Benchmark for Li4GeO4 (Cmcm)

Static dielectric constant: calculated: r2SCAN meta-GGA 6.81; DFT (PBE) 7.397; DFT (PBEsol) 7.12 | lab: 6.99 (powder, Hakki-Coleman microwave resonator)
Volume: calculated: LAK 9.742 Å³/atom; r2SCAN meta-GGA 9.5 Å³/atom; SevenNet-0+D3(BJ) (machine-learned potential) 9.562 Å³/atom; MACE-MPA-0 (machine-learned potential) 10.12 Å³/atom; DFT (PBEsol) 9.576 Å³/atom; the RPA on the volume (on PBEsol's orbitals) 9.59 Å³/atom; DFT (PBE) 9.866 Å³/atom; DFT-LDA 9.304 Å³/atom; HSE06 hybrid DFT 9.51 Å³/atom; r2SCAN+rVV10 9.41 Å³/atom; rigid-ion Morse (force field) 9.809 Å³/atom; vdW-DF 10.5 Å³/atom; mBEEF 9.422 Å³/atom | lab: 9.60 Å³/atom (diffraction)
Highest zone-center phonon (calculated without LO-TO splitting): calculated: r2SCAN meta-GGA 764 cm⁻¹ | lab: 762.1 cm⁻¹ (powder, Raman at room temperature); 763 cm⁻¹ (powder, Raman at room temperature)